First-principles data

[LDA] NbIr in Pmma: density of states within about 0.4 eV of the Fermi level = 0.864 states/eV per atom
[HSE06] ZnBeTe₂ in #8, (0 1 0) facet, t_film = 6.2 Å: ionization potential = 5.8 eV
[r2SCAN] In₂PSb in #6, cadmium dopant on an indium site (site 4 of 6), 1/12 substitution (remark: doubtful): substitution energy = 0.6 eV
[LDA] Sc4In3N7 in Imm2: calculated widest gap near the Fermi level = 0.975 eV, calculated gap between filled and empty levels = 0.975 eV
[PBEsol] MoTaN in #129, cadmium dopant on a molybdenum site, 1/8 substitution: density of states within about 0.4 eV of the Fermi level = 0.368 states/eV per atom
[vdW-DF3-opt2] In₂Nb₅ in #12, (0 0 1) facet, t_film = 14.7 Å: work function = 4.1 eV
[HSE06] AuWTa in #129 (remark: doubtful: it includes the strain energy of another functional's geometry): formation energy = 0.0 eV/atom
[PET-OMat-S+D3(BJ) (machine-learned potential)] BiSb₃S₂Se₄ in #6: formation energy = -0.3 eV/atom
[r²SCAN+rVV10+SOC] Mo₂SeTe₃ in #6, two-dimensional crystal, 3 ML (remark: doubtful): work function = 4.5 eV
[r2SCAN] Ga₂ZrSc₂ in #127, zinc dopant on a gallium site, 1/12 substitution: density of states within about 0.4 eV of the Fermi level = 1.048 states/eV per atom
[r2SCAN] SiC in #8, phosphorus dopant on a silicon site (site 7 of 7), doped with 7.14% phosphorus: density of states within about 0.4 eV of the Fermi level = 0.106 states/eV per atom
[rev-vdW-DF2] W3MoS3Te5 in P1, Sb substituting for S (site 3 of 3), 1 in 6 (remark: doubtful: it includes the strain energy of another functional's geometry): substitution energy = 2.3 eV
[HSE06] MoSeTe in #44, two-dimensional crystal, layer count 1: calculated smallest direct gap = 1.617 eV
[vdW-DF] NbVO₄ in #113, (1 0 0) facet, t_film = 4.7 Å: magnetic moment = 0.3 μB/atom
[GAM] Sr3NbTi2O9 in P-3m1, neutral O vacancy (next to 2 Ti), 30-atom cell: density of states within about 0.4 eV of the Fermi level = 0.345 states/eV per atom
[r2SCAN] ZrHf₂C₃ in #139: volume = 13 Å³/atom
[PBEsol] Pd₂PrSi₂ in #139, lithium dopant on a palladium site, doped with 25% lithium (remark: not the ground state): mean distance from the doped site to its 4 nearest neighbours = 2.483 Å
[r²SCAN+D3(BJ)-ATM] InGaN2 in Pc, neutral H interstitial, 32-atom cell: calculated widest gap near the Fermi level = 0.909 eV, calculated gap between filled and empty levels = 0.000 eV [experimental value: In0.5Ga0.5N (alloy, wurtzite, P63mc): band gap = 1.75 eV (film, 295 K, optical absorption)]
[PBEsol] Co₈WTa₃ in #156, neutral vacancy on the cobalt sublattice (site 3 of 4), 36-atom cell, μi = μi(pure element): formation energy = 2.3 eV
[HSE06] Cu₃Ni₈ in #12, neutral vacancy on the copper sublattice (next to 2 Cu and 10 Ni), supercell size: 33 atoms: net spin moment of the cell = 19.97 μB, largest spin moment on one atom = 1.029 μB
[HSE06] Rh₅VMg₂B₂ in #127, neutral vacancy on the rhodium sublattice (14-fold site), supercell size: 40 atoms (remark: doubtful: a label or description may not fit the structure that was computed): density of states within about 0.4 eV of the Fermi level = 0.244 states/eV per atom, spin polarisation near the Fermi level = 11.07 %, net spin moment of the cell = 5.621 μB, largest spin moment on one atom = 1.667 μB
[r²SCAN+SOC] Ag₂Zr in #139, (1 0 0) facet, t_film = 5.3 Å: surface energy = 1.6 J/m2
[PBEsol] Zn₂Pd₃Pt₂ in #12: lowest optical phonon at the zone centre (negative if imaginary) = 83.13 cm⁻¹
[r2SCAN] Mg₄STe₃ in #25, neutral vacancy on the sulfur sublattice, 32-atom cell, μi = μi(pure element): formation energy = 4.8 eV
[r2SCAN] damiaoite (In₂Pt), vanadium dopant on a platinum site, 1/8 substitution: lattice constant a = 6.432 Å, mean distance from the doped site to its 8 nearest neighbours = 2.821 Å, change in volume per atom = 1.300 %
[PBEsol] MgCd2Zn5O8 in Pm: hole mass (harmonic mean over directions) = 0.362 m_e, energy of mixing from Mg3Zn5O8 and Cd3Zn5O8 in the Pm structure = -6.539 meV/atom
[r2SCAN] CrW₂V₅ in #139, (1 0 0) facet, t_film = 6.3 Å: mean distance to the nearest neighbour = 2.540 Å, distance between the film's outermost nuclei = 4.249 Å, shortest distance between two atoms = 2.446 Å
[HSE06] KTaO3 in R-3: lattice constant a = 5.437 Å, lattice constant c = 17.98 Å, density = 5.803 g/cm³, mean distance to the nearest neighbour = 2.077 Å, shortest distance between two atoms = 1.934 Å [experimental value: KTaO3 (perovskite type, Pm-3m): density = 7.013 g/cm³ (X-ray cell volume)]
[HSE06] CuLa₂Si₂ in #12, gallium dopant on a silicon site (3-fold site), 1/12 substitution: substitution energy = 0.4 eV
[HSE06] Cr₂₃C₆ in #225, molybdenum dopant on a chromium site (3-fold site), 1/23 substitution: substitution energy = -0.2 eV
[SevenNet-0 (machine-learned potential)] InNbHfC in #164: shear modulus (Hill average) = 43.65 GPa, Young's modulus (Hill average) = 118.1 GPa, elastic constant C11 = 200.2 GPa, elastic constant C12 = 98.99 GPa, elastic constant C13 = 102.5 GPa, elastic constant C33 = 193.8 GPa
[r2SCAN] Zn₃Cu₂Au₃ in #189, palladium dopant on a gold site, 1/9 substitution (remark: doubtful: the k-mesh, or the interpolation on it, may be too coarse): lattice constant a = 7.090 Å, lattice constant c = 2.791 Å